Nb-Al compound Nb<sub>4</sub>Al<sub>3</sub> (I4/mmm, no. 139) / r²SCAN / V/N: 17.4 Å^3/atom
Bi<sub>2</sub>Sr<sub>2</sub>O<sub>2</sub>Se<sub>3</sub> (C2/m, no. 12) / MACE-MPA-0 (machine-learned potential) / V/N: 25.5 Å^3/atom; vs experiment: Bi2Sr2O2Se3 (P21/c): volume 24.33 Å³/atom (295 K, diffraction)
CsCl-type CoSi, ferromagnetic (111) sheets with alternating magnetization / rVV10 / V/N: 10.8 Å^3/atom
Tl-Bi compound TlBi<sub>2</sub> (P6/mmm, no. 191) / TPSS / V/N: 31.7 Å^3/atom
C<sub>3</sub>I<sub>3</sub>N<sub>3</sub> (R-3c, no. 167), pressurized to 3 GPa / r2SCAN+D3(BJ) / V/N: 18.9 Å^3/atom
barium silver arsenide (BaAg<sub>2</sub>As<sub>2</sub>) (I4/mmm, no. 139), +0.8% uniaxial deformation along [001] / optB88-vdW / V/N: 23.9 Å^3/atom; vs experiment: unstrained BaAg2As2 (I4/mmm): volume 23.02 Å³/atom (295 K, diffraction)
scandium lead tantalum oxide (ScPb<sub>2</sub>TaO<sub>6</sub>) (P2<sub>1</sub>/c, no. 14), pressurized to 6 GPa / PET-OMAD-S (machine-learned potential) / V/N: 12.8 Å^3/atom
Nb3Au (Pm-3n), +3% biaxial strain in the (111) plane / r²SCAN / V/N: 18.1 Å^3/atom; vs experiment: unstrained Nb3Au (Pm-3n): volume 17.73 Å³/atom (diffraction)
Ir4PdNi (Amm2) / MACE-MPA-0 (machine-learned potential) / V/N: 14.1 Å^3/atom
niobium ruthenium oxide (NbRu<sub>3</sub>O<sub>8</sub>) (C2/m, no. 12), pressurized to 20 GPa / PBEsol / V/N: 9.8 Å^3/atom
ScNb4Fe5 (P4/mmm), +1.2% uniaxial strain along [100] / PBEsol / V/N: 14.0 Å^3/atom
Li2MgSnTe4 (I-4) / MACE-MPA-0 (machine-learned potential) / V/N: 33.5 Å^3/atom
magnesium lanthanum zinc arsenide (Mg<sub>2</sub>LaZnAs<sub>3</sub>) (P6<sub>3</sub>/mmc, no. 194) / PBEsol / V/N: 24.2 Å^3/atom
In7Te10 (R32), at 1.5 GPa / r²SCAN / V/N: 35.3 Å^3/atom; vs experiment: In7Te10 (R32) at ambient pressure: volume 35.52 Å³/atom (diffraction)
Li<sub>3</sub>SbS<sub>4</sub> (I4/mmm, no. 139) / r²SCAN / V/N: 17.6 Å^3/atom
MgLa2MoO6 (R-3) / PET-OMat-S (machine-learned potential) / V/N: 13.0 Å^3/atom
Co-Ni-Sn compound CoNi<sub>3</sub>Sn<sub>2</sub> (P-3m1, no. 164), under biaxial strain of -1.2% in the (0001) plane / r²SCAN / V/N: 13.2 Å^3/atom
C<sub>4</sub>H<sub>24</sub>F<sub>12</sub>N<sub>12</sub>Zr<sub>2</sub> (P-1, no. 2) / PBEsol / V/N: 11.0 Å^3/atom
Pt-Ni compound Pt<sub>5</sub>Ni (P4/mmm, no. 123), ferromagnetic configuration / PBEsol / V/N: 14.3 Å^3/atom
Ga<sub>4</sub>InP<sub>4</sub>Sb (Cm, no. 8) / GFN1-xTB (tight binding) / V/N: 23.9 Å^3/atom
MnNi2Bi (P4/mmm) / r²SCAN / V/N: 15.0 Å^3/atom
La-Zn-Ga compound LaZnGa (P6<sub>3</sub>mc, no. 186) / PET-MAD-S 1.6 (machine-learned potential) / V/N: 23.3 Å^3/atom
cubic CaSiO<sub>3</sub> perovskite, pressurized to 6 GPa / LDA / V/N: 8.6 Å^3/atom; vs experiment: CaSiO3 (P-1) at ambient pressure: volume 13.23 Å³/atom (diffraction)
indium sulfide (In<sub>2</sub>S<sub>3</sub>) (Cc, no. 9) / PBEsol / V/N: 25.4 Å^3/atom; vs experiment: In2S3 (R-3c): volume 21.83 Å³/atom (diffraction)